PN₂H (P2₁2₁2₁) / r2SCAN+rVV10 / calculated band gap 5.28 eV
Ca₂SF₂ (P3̄m1) / HSE06 / calculated band gap 4.76 eV
Ta₂ThO₇ (C2/m) / HSE06 / calculated band gap 4.29 eV
PbBi2Nb2O9 (I4/mmm) / HSE06 / calculated band gap 2.40 eV; vs experimental value: PbBi2Nb2O9 (Cmc21): optical gap 2.88 eV (at an unstated temperature, by diffuse reflectance, on a powder)